Compound  Space group  System  Theory  Remark  Volume per atom [Å^3/atom]  experimental value
In₃AlNSb₃  Pmm2  -  DFT-PBE  -  28.8  -
Zr₂GeO₆  Immm  -  DFT-PBEsol  -  10.3  -
ZrPtS2Se2  C2/m  -0.5% biaxial strain in the (100) plane  CHGNet 0.3.0+D3(BJ) (machine-learned potential)  -  20.3  -
Ni₃Pd  P-6m2  -  MACE-MPA-0 (machine-learned potential)  -  12.2  -
rock-salt GeSe  Fm-3m  at 2 GPa  DFT (r2SCAN)  -  21.5  GeSe (Pnma) at ambient pressure: volume = 22.57 Å³/atom (diffraction)
NbAl12  Im-3  -  DFT-PBE  -  17.3  -
NaLi₂F₃  Immm  external pressure of 1.5 GPa  DFT-PBEsol  -  9.4  -
ErHF  F-43m  external pressure of 12 GPa  PW91+U  -  12.2  -
D022 titanium trialuminide  -  -0.8% strain applied along the [110] axis  DFT (r2SCAN)  -  15.5  -
Pb₂ZnS₂Se  P3m1  -  revPBE  -  27.0  -
HfGe2SiO8  Pmmm  -  DFT-PBE  -  10.2  -
TaMoIrAg  Pmm2  -  PET-OMat-S (machine-learned potential)  -  16.1  -
HfWTi₂O₈  Pm  -  DFT (r2SCAN)  -  11.2  -
MoIrSiGe  Pmm2  at 6 GPa  DFT (r2SCAN)  -  13.7  -
Pb₄Sn₃Se₇  R-3m  (0001) in-plane biaxial strain of -1%  vdW-DF  -  31.0  -
CeYNi₆B₄  P6/mmm  -  MACE-MPA-0 (machine-learned potential)  -  11.4  -
SiO2  Cc  -1.2% uniaxial strain along [010]  non-SCC DFTB (tight binding)  -  14.1  unstrained SiO2 (Cc): volume = 14.74 Å³/atom (diffraction)
Hf₂Se₃Te  Pm  -  MACE-MPA-0+D3(BJ) (machine-learned potential)  -  25.7  -
Al₃P₂As  P-3m1  -  MACE-MPA-0 (machine-learned potential)  -  16.9  -
AlGa2SbAs2  P3m1  +3% biaxial strain in the (10-10) plane  PET-MAD-S 1.6 (machine-learned potential)  -  25.9  -
Eu₂Co₄Si₃Ge  P4mm  -  PBE+U  -  16.3  -
CdHgSe₂  P3m1  +1.2% strain applied along the [1-100] axis  DFT-PBE  -  30.5  -
Sc₃InAl₂N₆  C2  -1% strain applied along the [001] axis  DFT-PBEsol  -  10.4  -
HfSi₃C₂Ge₂  P3m1  external pressure of 6 GPa  DFT-PBE  -  14.6  -
Hg₃Sb  Pmmm  external pressure of 8 GPa  PET-OMat-S (machine-learned potential)  doubtful: it relaxed to a cell whose proportions differ from the given one's by over 8%  22.9  -
Ta4WN4Cl4  P3m1  at 2 GPa  rev-vdW-DF2  -  16.5  -
NbWMo₂Se₈  Pmm2  (010) in-plane biaxial strain of +1.6%  GFN1-xTB (tight binding)  -  19.5  -
zinc-blende InP  F-43m  -  GFN1-xTB (tight binding)  -  26.7  volume = 25.03 Å³/atom (diffraction)
W₃Ag₂  Fmmm  (100) in-plane biaxial strain of +2.4%  EAM (force field)  -  17.3  -
cubic K2SiF6  Fm-3m  -  PET-OMat-S (machine-learned potential)  -  15.6  volume = 14.99 Å³/atom (diffraction)
δ′-NbN  P63/mmc  +1% biaxial strain in the (0001) plane  DFT-PBEsol  -  10.6  unstrained NbN (P63/mmc): volume = 10.55 Å³/atom (diffraction)
TiCoNiSi6  P3m1  -2% uniaxial strain along [1-100]  AM05  -  13.8  -